Calculated properties

monoclinic germanium(IV) sulfide (GeS2) (P2_1/c) by PET-OMAD-S (machine-learned potential) => volume per atom 23.7 Å3/atom [experiment: GeS2 (I-42d): volume 22.88 Å³/atom (diffraction)]
orthorhombic manganese disulfide (MnS2) (Fmm2) by vdW-DF-cx => volume per atom 15.8 Å3/atom [experiment: MnS2 (Pa-3): volume 18.76 Å³/atom (diffraction)]
MnNi5 (P-62m), -2.25% biaxial strain in the (0001) plane by DFT-HSE06 (remark: doubtful) => volume per atom 11.3 Å3/atom
MnNi3S4 (P-43m) by vdW-DF-C09 => volume per atom 16.3 Å3/atom
tetragonal Mn7Sn (I4/mmm) by DFT-r2SCAN (remark: not the ground state; doubtful) => volume per atom 15.4 Å3/atom
rhombohedral NaHgF3 (R3c) by vdW-DF3-opt2 => volume per atom 15.0 Å3/atom
rhombohedral Zr3O (R-3c), +0.75% uniaxial strain parallel to [11-20] by DFT-r2SCAN => volume per atom 18.0 Å3/atom [experiment: unstrained Zr3O (R-3c): volume 17.83 Å³/atom (diffraction)]
Mn2CoMg (F-43m) by DFT-PBEsol (remark: doubtful) => volume per atom 12.4 Å3/atom
rhombohedral Fe3CoSi4 (R3) by DFT-r2SCAN (remark: doubtful) => volume per atom 10.8 Å3/atom
RbKMoCl4Br2 (C2), +2.4% uniaxial strain along [001] by DFT-PBEsol => volume per atom 28.1 Å3/atom
Zr2WGe2 (P4/mbm) by HSE12s => volume per atom 17.6 Å3/atom
CsNa2As (R3m) by DFT-HSE06 => volume per atom 37.2 Å3/atom
ZrTa3Si2 (Fmm2) by MACE-MPA-0 (machine-learned potential) => volume per atom 16.9 Å3/atom
trigonal Ni2Pd4Cu3In3 (P3m1), at a pressure of 9 GPa by PET-OMat-S (machine-learned potential) => volume per atom 14.2 Å3/atom
hexagonal La3TiSb5 (P6_3/mcm) by PET-OMat-S (machine-learned potential) => volume per atom 27.9 Å3/atom
Sn2PbSi5 (Cmm2) by DFT (LDA) => volume per atom 24.3 Å3/atom